Simulation summary

| Formula | Space group | System | Method | Volume [Å³/atom] | experiment |
|---|---|---|---|---|---|
| HgMoO4 | C2/c, no. 15 | [100] axis strained uniaxially by +0.8% | GGA-PBEsol | 14 | unstrained HgMoO4 (C2/c): volume 13.58 Å³/atom (diffraction) |
| Na3ZnF6 | R3 | - | GGA-PBEsol | 13 | - |